First-principles data

GGA-PBE gives InCrO3 [R3c, No. 161] ((10-10)-plane biaxial strain: -1%) an atomic volume of 11 Å³/atom.
GGA-PBEsol predicts that cubic LaAlO3 [Pm-3m] has an atomic volume of 11 Å³/atom. Measurements on it find a volume of 11.08 Å³/atom (diffraction).
GGA-PBEsol predicts that HfNbCN [P3m1] has an atomic volume of 11 Å³/atom.
PET-OMAD-S (machine-learned potential) predicts that Sc3InGa2N6 [C2/m] (C2/m order with 40% unlike pairs) has an atomic volume of 11 Å³/atom.
GGA-PBE gives layered Cs3Sb2I9 ((0001)-plane biaxial strain: +2.4%) an atomic volume of 51 Å³/atom. Experiment gives unstrained Cs3Sb2I9 (P-3m1) a volume of 45.73 Å³/atom (diffraction).
GGA-PBE predicts that Ta5NbV2C8 [P2/m, No. 10] has an atomic volume of 11 Å³/atom.
SevenNet-l3i5 (machine-learned potential) gives La2CoO4 [I4/mmm, No. 139] ((001)-plane biaxial strain: +1.2%) an atomic volume of 14 Å³/atom. In the lab, unstrained La2CoO4 (Cmce) shows a volume of 13.50 Å³/atom (diffraction).
GGA-PBE predicts that PbSi2CGe2 [Imm2] has an atomic volume of 22 Å³/atom.